* In9Co3Sc2 [Cmcm]: r²SCAN volume per atom 19.4 A^3/atom
* AlTaZr2 [Pmmm]: r²SCAN volume per atom 20.0 A^3/atom
* PtPd2Sr6 [Pnnm]: r²SCAN volume per atom 38.8 A^3/atom
* AuBr3 (auric bromide) [P21/c]: r2SCAN+rVV10 volume per atom 29.7 A^3/atom; vs measured: volume = 30.66 Å³/atom (diffraction)
* RhCsF6 [R-3]: r²SCAN volume per atom 17.4 A^3/atom
* Bi2Pd6Te [Immm]: r²SCAN volume per atom 19.6 A^3/atom
* BiY6S4 [Cmcm]: r²SCAN volume per atom 23.7 A^3/atom
* LiBC4N4 [P-43m]: r²SCAN volume per atom 16.6 A^3/atom
* MgCu2K2Se4 [C2/m]: r²SCAN volume per atom 23.6 A^3/atom
* ZnSbF6 [R-3]: r²SCAN volume per atom 14.4 A^3/atom
* TiNiCa2O6 [R-3]: r2SCAN+U volume per atom 10.5 A^3/atom
* LaBO3 (lanthanum orthoborate) [R3m]: r²SCAN volume per atom 12.2 A^3/atom; vs measured: LaBO3 (Pnma): volume = 12.52 Å³/atom (diffraction)
* Al3Ga2Y3 [Cmcm]: r²SCAN volume per atom 21.5 A^3/atom
* K5AsS4Cl2 [Amm2]: r2SCAN+rVV10 volume per atom 30.5 A^3/atom
* GdI [R-3m]: r2SCAN+rVV10 volume per atom 36.0 A^3/atom
* Zn3NiTi2 [P6/mmm]: r²SCAN volume per atom 14.2 A^3/atom
* C10H12MnN6O2Se2 [P21/c]: r2SCAN+rVV10 volume per atom 12.1 A^3/atom
* Co(H2PO2)Cl·H2O [Pbca]: r2SCAN+U+rVV10 volume per atom 11.2 A^3/atom; vs measured: volume = 11.50 Å³/atom (diffraction)
* Ca5As2 [P-1]: r2SCAN+rVV10 volume per atom 30.2 A^3/atom
* InSI (indium thioiodide) [Pmmn]: r2SCAN+rVV10 volume per atom 30.8 A^3/atom
* Cu2EuGe2 [I4/mmm]: r²SCAN volume per atom 17.7 A^3/atom
* ZrTl2Cl5F [I4mm]: r2SCAN+rVV10 volume per atom 26.1 A^3/atom
* Fe2Ac2Ge2C [C2/m]: r²SCAN volume per atom 20.8 A^3/atom
* MnNiAsO6 [P-31c]: r2SCAN+U volume per atom 9.6 A^3/atom
* Ni4Y3Ge2Si2 [Immm]: r²SCAN volume per atom 16.2 A^3/atom
* FeFr2S2 [Ibam]: r2SCAN+rVV10 volume per atom 32.5 A^3/atom
* Sr3TaP4 [Pnma]: r2SCAN+rVV10 volume per atom 25.7 A^3/atom
* AgLa3 [Imm2]: r²SCAN volume per atom 32.0 A^3/atom
* GaPd6Ba2P [R-3m]: r²SCAN volume per atom 21.1 A^3/atom
* PdLi2Rb2O4 [C2/m]: r²SCAN volume per atom 12.9 A^3/atom
* Mg2RuIrP2 [Ibam]: r²SCAN volume per atom 15.7 A^3/atom
* Ta4SiC2P [P-6m2]: r²SCAN volume per atom 13.6 A^3/atom